Computed values

With PBE+U, we obtain for Mn3B2HfO8 [Pmc21] a unit-cell parameter a of 3.380 Å, a b of 9.437 Å and a lattice constant c of 9.888 Å.
With DFT (PBEsol), we obtain for Al3NP2 [P3m1] (on the lattice of Ga3NP2) (remark: doubtful: the gap is so narrow that the bands may be crossed or inverted) a theoretical smallest direct gap of 0.086 eV.
With DFT (PBEsol), we obtain for CuPt-type In0.5Ga0.5P (+1% uniaxial strain along [0001]) a minimum optical phonon frequency ω_min at the Γ point (imaginary modes negative) of 63.63 cm^-1.
Calculations on Al2SeS [R3m] with PBEsol+D3 yield an average electron effective mass of 0.43 mₑ.
Calculations on Pb2Hg2SSe3 [Pm] with PBE+SOC yield an average electron effective mass of 0.14 mₑ.
Calculations on AlIr2Si2 [P-3m1] with DFT (PBEsol) yield a DOS within ~0.2 eV of E_F of 0.206 states/eV per atom.
With DFT-LDA, we obtain for GaBSb2 [C2/m] an average volume per atom of 19 Å³/atom.
With r2SCAN meta-GGA, we obtain for Ta2LuYO8 [C2] (+2.4% biaxial strain in the (001) plane, other dimensions held) a directional harmonic mean hole mass ⟨1/m_h*⟩⁻¹ of 1.833 mₑ and a direction-averaged in-plane stress σ_ip (positive for tension) of 7.496 GPa.
Calculations on TiTaN [Cmmm] with DFT (PBE) yield an average volume per atom of 13 Å³/atom.
With r2SCAN meta-GGA, we obtain for ordered ZnS0.5Te0.5 [R3m] an average volume per atom of 24 Å³/atom.
With rSCAN, we obtain for half-Heusler NiTiGe [F-43m] (remark: without LO-TO splitting) a highest-frequency Γ mode without LO–TO splitting of 288 cm^-1.
Experimentally, Ru (P63/mmc) has a volume of 13.57 Å³/atom (diffraction). Calculations on Ru with vdW-DF-cx yield an average volume per atom of 13 Å³/atom.
With DFT (PBEsol), we obtain for Ru2WTi [P4/mmm] (-1.5% biaxial strain in the (001) plane) a DOS within ~0.2 eV of E_F of 0.702 states/eV per atom, a mean carrier speed at the Fermi energy of 4.733 10⁵ m/s, a strain energy of 8.358 meV per atom and a direction-averaged in-plane stress σ_ip (positive for tension) of -5.564 GPa.
Calculations on CdPb3Te4 [P4/mmm] with GFN1-xTB (tight binding) yield a configurational energy (Imma ordering taken as zero) of 5.876 meV per atom.
Calculations on CuLi2As [Fm-3m] with WC yield a DOS within ~0.2 eV of E_F of 0.304 states/eV per atom and a mean carrier speed at the Fermi energy of 5.846 10⁵ m/s.
Experiment gives ZnSe0.5Te0.5 (alloy, F-43m) a band gap of 2.12 eV. With DFT (PBE), we obtain for ordered ZnSe0.5Te0.5 [P3m1] a theoretical bandgap energy of 0.4 eV.